Simulation summary

PBEsol gives WNbCN (space group Pm, No. 6) an E_form of -0.41 eV/atom.

PBEsol gives MoRu (space group P-6m2, No. 187) (biaxial ε∥ = -1.2%, (0001) plane) a length of lattice vector a of 2.707 Å, a unit-cell parameter c of 4.433 Å, a crystal density of 11.63 g/cm³, a nearest-neighbor distance averaged over all atoms of 2.707 Å, a shortest bond length from Mo to its first coordination sphere of 2.707 Å and a longest Mo bond length in the first coordination shell of 2.712 Å.

GLLB-SC predicts that TiGeO4 (space group Pmmm, No. 47) (ε = +2% along [100], all other strain components zero) has a CBM effective mass of 0.45 m₀.

PBEsol gives ordered GaP0.5As0.5 (space group R3m, No. 160) an atomic volume of 21.3 A^3/atom.

PBEsol gives fluorite-type CoSi2 (space group Fm-3m, No. 225) (biaxial ε∥ = -1.5%, (110) plane) a min. optical phonon freq. at Γ (imag. as negative) of 340.3 cm-1.

PBE gives InGaO3 II (uniaxially strained by +1% along [0001]) an atomic volume of 12.2 A^3/atom. Experimentally, unstrained InGaO3 (P63/mmc) has a volume of 11.42 Å³/atom (diffraction).

PBEsol gives VCo2Al (space group Fm-3m) a net magnetic moment μ of 0.50 μB per atom. In experiments on it, the saturation moment per atom is 0.4875 μB.

PW91 gives BaCaHf2O6 (space group Pm, No. 6) a theoretical electronic band gap of 3.57 eV.

PBE predicts that Y2PdInSi4 (space group P4/mmm) has a theoretical electronic band gap of 0.00 eV.

PBE gives NaAgTe (space group P4/nmm) a crystal density of 5.453 g/cm³, a nearest-neighbor distance averaged over all atoms of 3.032 Å, a length of lattice vector a of 4.581 Å, a unit-cell parameter c of 7.500 Å and a ⟨d⟩ from the Ag site to its 4 NNs of 2.938 Å.

SCAN gives ordered Ga0.5Al0.5N (space group P4/mmm, No. 123) (biaxial ε∥ = -1.6%, (001) plane) an atomic volume of 8.7 A^3/atom.

RPBE predicts that Fe3RhN (space group Pm-3m) has an atomic volume of 11.8 A^3/atom.

MACE-MPA-0 (machine-learned potential) predicts that Li2TaNbO6 (space group R-3, No. 148) (uniaxially strained by +2.4% along [0001]) has an E_strain of 3.884 meV atom⁻¹ and a σ_uniaxial (tensile > 0) of 4.767 GPa.

PBE predicts that LuCo4As2 (space group Pmn2_1, No. 31) has a length of lattice vector a of 3.686 Å, a unit-cell parameter b of 7.198 Å and a unit-cell parameter c of 7.186 Å.

LDA gives dwornikite (H2NiSO5) (uniaxially strained by -1% along [001]) a net magnetic moment μ of 0.22 μB per atom.

r2SCAN gives ordered Al0.8In0.2N (space group R-3m, No. 166) an atomic volume of 9.1 A^3/atom.